Computed values

orthorhombic Na$_{3}$Ca$_{2}$VO$_{6}$ [Fddd, no. 70] | PBE+U | maximum local spin moment: 0.000 μB
MgZn3O4 [P3m1], -3.6% biaxial strain in the (11-20) plane, other dimensions held | MACE-MPA-0 (machine-learned potential) | elastic strain energy: 30.40 meV/atom | ⟨σ$_{∥}$⟩ (tension positive): -11.69 GPa
Fe6Co6PtNi [P4mm] | r2SCAN meta-GGA | D(E) averaged from about 0.4 eV below to about 0.4 eV above E$_{F}$: 0.545 states/eV per atom | spin polarization P close to the Fermi level: -51.60 % | maximum local spin moment: 3.118 μB
orthorhombic KInClBr [Amm2, no. 38] | rev-vdW-DF2 | ΔH$_{f}$: -1.45 eV atom⁻¹
tetragonal TaVS$_{8}$ [P422, no. 89], using the TaNbS$_{8}$ cell parameters | GGA-PBE (remark: doubtful) | net spin moment: 0.02 μB/atom
BN [Fmm2], +1.2% uniaxial strain along [100] | rev-vdW-DF2 | direction-averaged hole mass m$_{h}$ (harmonic mean): 0.932 m_e | elastic strain energy: 3.220 meV/atom | applied uniaxial stress (σ > 0 for tension): 9.745 GPa
tetragonal ordered Zr$_{0.4}$Ti$_{0.6}$N [I4/mmm, no. 139], +0.75% (001) biaxial strain | r2SCAN meta-GGA | D(E) averaged from about 0.2 eV below to about 0.2 eV above E$_{F}$: 0.417 states/eV per atom
rhombohedral VGe$_{2}$Sb [R3m, no. 160] | GGA-PBEsol | average volume per atom: 19.1 Å³/atom
PbZrO2Se [P4/mmm], at 7.5 GPa | PET-OMat-S (machine-learned potential) | min. optical phonon freq. at Γ (imag. as negative): -201.9 1/cm
orthorhombic ordered Hf$_{0.25}$Zr$_{0.75}$O$_{2}$ [Amm2, no. 38] | HSE06@PBE | theoretical E$_{g}$: 6.15 eV
hexagonal AgLi$_{2}$CuS$_{2}$ [P$\bar{6}$m2, no. 187] | PET-OMAD-S (machine-learned potential) | average volume per atom: 15.6 Å³/atom
thulium nickel carbide TmNi₄C₄ [P4₂/n, no. 86] | GGA-PBE | lattice constant a: 6.926 Å | unit cell dimension c: 3.819 Å
tetragonal Ba$_{2}$ZrTiO$_{6}$ [P4mm, no. 99] | r2SCAN meta-GGA (remark: doubtful) | ΔH$_{f}$: -3.49 eV atom⁻¹
Li2O [Fm-3m], +3.6% biaxial strain in the (110) plane, other dimensions held | GGA-PBE (remark: doubtful: it includes the strain energy of another functional's geometry) | elastic strain energy: 5.599 meV/atom
cubic ordered AlSb$_{0.25}$As$_{0.75}$ [P$\bar{4}$3m, no. 215], +0.75% (001) biaxial strain | GFN1-xTB (tight binding) | elastic strain energy: 0.552 meV/atom | ⟨σ$_{∥}$⟩ (tension positive): 0.510 GPa
orthorhombic ZrSi$_{2}$NbN$_{4}$ [Cmmm, no. 65] | PET-MAD-S 1.6 (machine-learned potential) | average volume per atom: 10.7 Å³/atom
monoclinic EuCaMn$_{4}$P$_{4}$ [P2/m, no. 10] | GGA-PBE | average volume per atom: 17.0 Å³/atom
MgCuO2 [P-6m2] | vdW-DF-cx | D(E) averaged from about 0.2 eV below to about 0.2 eV above E$_{F}$: 0.457 states/eV per atom | mean Fermi speed: 2.964 10⁵ m/s
trigonal Si$_{2}$CGe [P3m1, no. 156], under uniaxial strain of +0.8% in the [11$\bar{2}$0] direction | GGA-PBEsol (remark: doubtful) | elastic strain energy: 0.111 meV/atom
SiO2 [P6322], at 8 GPa | GGA-PBE | lattice constant a: 4.737 Å | unit cell dimension c: 8.546 Å | ρ$_{calc}$: 2.403 g/cm³ | average nearest-neighbor distance ⟨d$_{NN}$⟩: 1.605 Å | minimum distance from Si to its nearest neighbors: 1.593 Å | maximum first-shell bond length around silicon: 1.616 Å [expt.: SiO2 (LHP tridymite, P6322) at ambient pressure: a = 5.05, c = 8.26 Å (high-temperature phase, listed with 400 C); SiO2 (phase not stated) at ambient pressure: density = 2.65 g/cm³ (crystalline)]
cubic MnLi$_{2}$Sn [Fm$\bar{3}$m, no. 225] | DFT-LDA | ΔH$_{f}$: 0.07 eV atom⁻¹
InGaSe$_{3}$, nanosheet, uniaxial strain of +2% in the sheet plane, transverse to the shortest primitive vector | GGA-PBE (remark: doubtful) | CBM depth below vacuum: 5.85 eV
orthorhombic ScB$_{2}$N$_{3}$ [Fmm2, no. 42] | rev-vdW-DF2 | average volume per atom: 11.8 Å³/atom
WZ InP | DFT-LDA | average volume per atom: 24.9 Å³/atom [expt.: InP (F-43m): volume = 25.03 Å³/atom (diffraction)]